Benchmark for C7H7Cl5Ru (P-1)

Volume
- measured: 13.83 Å³/atom (173 K, diffraction)
- calculated, r2SCAN+rVV10: 13.46 Å³/atom